DFT results

As measured, Li3N (P6/mmm) has a formation enthalpy of -165 kJ/mol (298 K). DFT-r2SCAN predicts that Li3N in No. 165 has a formation energy from the elements of -0.44 eV atom⁻¹. DFT-r2SCAN gives Cu2Sr2O5 in No. 39 a volume of 12.6 Å³ per atom. DFT-r2SCAN predicts that Tl2Li3F7 in No. 160 has a magnetic moment of 0.00 μB per atom. DFT-r2SCAN predicts that Y4CAsS2 in No. 139 has a theoretical energy gap of 0.00 eV. r2SCAN+U gives CrPdAgF6 in No. 216 a formation energy from the elements of -2.04 eV atom⁻¹. DFT-r2SCAN predicts that IrMo in No. 123 has a density ρ of 16.22 g/cm^3, an E_hull (compound itself excluded from the hull) of 22 meV atom⁻¹, an atomization energy per atom of 6.69 eV atom⁻¹ and a DOS(EF) of 0.45 per eV per atom. DFT-r2SCAN gives Co4ZrP2 in No. 136 a volume of 12.0 Å³ per atom. DFT-HSE06 gives Be2KH5 in No. 183 a formation energy from the elements of -0.19 eV atom⁻¹. r2SCAN+rVV10 predicts that Ni2Se3S in R-3 (no spin) has a formation energy from the elements of -0.27 eV atom⁻¹. DFT-PBE predicts that CrHS2 in No. 160 has a site magnetic moment (max.) of 2.58 μB, a spontaneous magnetization of 0.00 T and an energetic preference for ferromagnetism over the lowest-lying alternative ordering of -7 meV per magnetic atom. DFT-r2SCAN gives Pt2Rh10As3 in No. 65 a volume of 15.0 Å³ per atom. a fit to the RPA's screening (on r2SCAN's bands) gives BeNaP in No. 129 a screening parameter μ of 1.21 Å⁻¹. r2SCAN+rVV10 gives AlNi2NaO6 in No. 63 a volume of 10.9 Å³ per atom. DFT-r2SCAN predicts that SnCs2I2Br4 in No. 139 has a density ρ of 4.40 g/cm^3, an E_hull (compound itself excluded from the hull) of 7 meV atom⁻¹ and an atomization energy per atom of 2.70 eV atom⁻¹. In experiments on InCuSr2O3S (P4/nmm), the band gap is 2.29 eV (powder, diffuse reflectance). DFT-HSE06 predicts that InCuSr2O3S in No. 129 has a theoretical energy gap of 2.00 eV. DFT-r2SCAN gives CoICl in No. 9 a theoretical energy gap of 1.78 eV.